Computed values

Task: estimate the DFT-LDA result for Co3 Ni1 Si8 (space group #166) (+1% strain applied along the [11-20] axis).
Answer: computed electronic band gap 0.00 eV

Q: What does r2SCAN meta-GGA give for O8 Si1 Sn1 Zn4 (space group #216) (applied [110]–[001] shear of +2.4%)?
A: The computed smallest direct gap is 2.080 eV.

Task: estimate the PBEsol0 result for Mo1 S3 Se1 W1 (space group #156) (biaxially strained by +0.8% in the (0001) plane).
Answer: computed smallest direct gap 2.222 eV

Q: What does SevenNet-l3i5 (machine-learned potential) give for lead disulfide (space group #140) (biaxially strained by -0.5% in the (100) plane)?
A: The volume is 24.2 Å3/atom.

Q: What does revPBE+D3(BJ) give for a two-dimensional (2D) nanosheet of diantimony tritelluride?
A: The ionization energy is 4.83 eV.

Q: What does DFT (PBEsol) give for magnesium monosulfide (space group #186) ((0001) biaxial strain, ε∥ = +2%, ε⊥ = 0)?
A: The computed smallest direct gap is 3.054 eV.

Task: estimate the PBE+D3(BJ) result for Mo1 Se1 Te1 (space group #187).
Answer: hole effective mass (harmonic mean over directions) 0.783 m0

Q: What does PET-OMat-S (machine-learned potential) give for Co3 Ge1 Si2 Ti3 (space group #174) (+1.2% strain applied along the [1-100] axis)?
A: The strain energy is 1.073 meV per atom and the stress along the uniaxial loading direction (positive for tension) is 2.221 GPa.

Task: estimate the r²SCAN+rVV10 result for C4 Nb1 Ta2 Ti1 (space group #10) (remark: doubtful: it includes the strain energy of another functional's geometry).
Answer: ΔEf -0.85 eV atom⁻¹

Task: estimate the rev-vdW-DF2 result for face-centered cubic elemental ruthenium.
Answer: volume 13.6 Å3/atom
In experiments on Ru (P63/mmc), the volume is 13.55 Å³/atom (diffraction).

Q: What does PBE+D3(BJ) give for Ag1 N1 Na2 (space group #123)?
A: The volume is 23.1 Å3/atom.

Task: estimate the RPBE result for SrSnS3 (space group P63mc) (remark: doubtful: the gap is so narrow that the bands may be inverted).
Answer: electron effective mass 0.74 m0

Task: estimate the DFT (PBE) result for hexagonal close-packed lutecium.
Answer: volume 29.1 Å3/atom
When it is measured, the volume is 29.69 Å³/atom (diffraction).

Q: What does DFT (PBEsol) give for O3-type sodium thiochromite (remark: without LO-TO splitting)?
A: The highest-frequency Γ mode without LO–TO splitting is 322 cm^-1.

Task: estimate the PET-OMat-S (machine-learned potential) result for Cd2Hg2ZnSe5 (space group Imm2).
Answer: volume 28.9 Å3/atom

Task: estimate the DFT (PBE) result for a two-dimensional (2D) nanosheet of aluminium trichloride.
Answer: E_vac − E_CBM 2.49 eV

Q: What does DFT-LDA give for Cd1 Cs2 I6 Pb1 (space group #225)?
A: The volume is 42.6 Å3/atom.

Task: estimate the DFT (PBE) result for rhombohedral CsGeCl3 (space group R3m) (+1.5% uniaxial strain along [1-100], other dimensions held).
Answer: lowest zone-centre optic mode frequency (negative when imaginary) 23.35 cm^-1

Q: What does PET-OMAD-S (machine-learned potential) give for PbCdTe2 (space group R-3m) (+0.5% biaxial strain in the (11-20) plane)?
A: The strain energy is 0.344 meV per atom and the half-trace of the in-plane stress tensor (compression negative) is 0.355 GPa.

Task: estimate the PBE+U result for SrMn2Si2O7 (space group Cmcm).
Answer: volume 14.7 Å3/atom

Task: estimate the DFT (PBEsol) result for Ga1 In2 P3 (space group #44) (+1.6% strain applied along the [010] axis).
Answer: first-shell In bond distance (max.) 2.555 angstrom and mean strain normal to the load axis -0.426 %

Task: estimate the DFT (PBE) result for Ag4 O4 V1 (space group #82).
Answer: volume 15.5 Å3/atom

Q: What does HSE06@PBE give for a two-dimensional (2D) nanosheet of Ca1 H2 O2 (+0.75% equibiaxial in-plane strain)?
A: The E_vac − E_CBM is 1.01 eV.

Q: What does DFT (PBEsol) give for ZrTiSi2 (space group Pmmm) (at 4 GPa)?
A: The computed electronic band gap is 0.00 eV.